First-principles data

According to MACE-MPA-0 (machine-learned potential), InBiC₃N₆ in R3c has a formation enthalpy of 0.03 eV/atom.
In experiments on Pt2Si (I4/mmm), the volume is 15.49 Å³/atom (diffraction). According to PBE, Pt2Si in P63/mmc has a cell volume per atom of 15.2 Å^3/atom.
According to PBEsol, In₂TlGaTe₄ in I222 ((100) plane strained biaxially by -3.6%) has a strain energy per atom of 13.38 meV/atom and a half-trace of the in-plane stress tensor (compression negative) of -1.789 GPa.
As measured, PbSe (rocksalt, Fm-3m) has a smallest direct gap of 0.29 eV (300 K, direct). According to HSE06@PBE, lead monoselenide in Cmcm has a calculated direct gap Eg,dir of 1.147 eV.
According to PBEsol, Sc₂In₃Al₂N₇ in R3m (uniaxial [0001] strain of +0.5%) has an average electron effective mass of 0.51 m0.
Experimentally, InP (P63mc) has a band gap of 1.42 eV (nanostructure, 300 K, photoluminescence). At the PBE0 level, wurtzite indium monophosphide in P6₃mc shows a calculated energy band gap of 2.20 eV.
At the r2SCAN level, Nb₃ZrCN₃ in Pm ((001) plane strained biaxially by +1.2%) shows a density of states within about 0.2 eV of the Fermi energy of 0.392 states/eV per atom.
At the PBE+D3(BJ) level, Sn₂PtTe₃S₂Se in P3m1 shows a calculated energy band gap of 0.00 eV.
At the Stillinger-Weber (force field) level, ordered CdS₀.₂₅Se₀.₂₅Te₀.₅ in P3m1 (+2% [0001] uniaxial strain, lateral dimensions fixed) shows a strain energy per atom of 3.304 meV/atom and a uniaxial stress σ (positive in tension) of 1.749 GPa.
At the LDA (VWN) level, Mg₂ZrSnO₆ in P4/mmm shows a calculated direct gap Eg,dir of 0.957 eV.
According to LDA, ScGaAl₄N₆ in Cm has an average electron effective mass of 0.32 m0.
At the LDA level, ordered TaW₀.₅Mo₀.₅Se₄ in P3m1 (+1.5% [112̄0] uniaxial strain, lateral dimensions fixed) shows a density of states within about 0.4 eV of the Fermi energy of 0.358 states/eV per atom.